DFT results

## tetragonal ScOBr (P4/nmm)
r2SCAN+D4, averaged at 300 K results
average effective mass of holes: 1.04 m_e

## orthorhombic CsPbBr3 (cesium lead bromide) (Cmcm)
r2SCAN+rVV10, averaged at 300 K results
average effective mass of holes: 0.62 m_e
experimental value: CsPbBr3 (Pnma): hole mass 0.26 m_e (angle-resolved photoelectron spectroscopy)

## tetragonal YOBr (P4/nmm)
r2SCAN+D4, averaged at 300 K results
average effective mass of holes: 1.65 m_e

## cubic perovskite PbCsI3
r2SCAN+rVV10, averaged at 300 K results
average effective mass of holes: 0.15 m_e